* Ba2 La1 Nb1 O6 (C2/m): PBEsol a-axis length 10.46 angstrom, b lattice parameter 6.048 angstrom, lattice constant c 6.141 angstrom, density 6.295 g/cm3, average nearest-neighbour interatomic distance 2.171 angstrom, angle between the a and c axes of the conventional cell 125.1 °
* Al2 B2 N3 P1 (P3m1): PBE+D3(BJ) a-axis length 2.722 angstrom, lattice constant c 12.13 angstrom, density 3.169 g/cm3, average nearest-neighbour interatomic distance 1.740 angstrom
* Mn2SeSO8 (Amm2), +1% biaxial strain in the (001) plane: r2SCAN a-axis length 6.852 angstrom, b lattice parameter 5.498 angstrom, lattice constant c 8.095 angstrom, density 3.800 g/cm3, average nearest-neighbour interatomic distance 1.650 angstrom, shortest bond length from Se to its first coordination sphere 1.638 angstrom
* AuBe5-type ZrNi₅: PBE a-axis length 6.704 angstrom, density 8.482 g/cm3, average nearest-neighbour interatomic distance 2.494 angstrom, shortest bond length from Ni to its first coordination sphere 2.351 angstrom, longest Ni–neighbour distance in the first coordination sphere 2.903 angstrom [observed: a = 6.71 Å (powder X-ray diffraction)]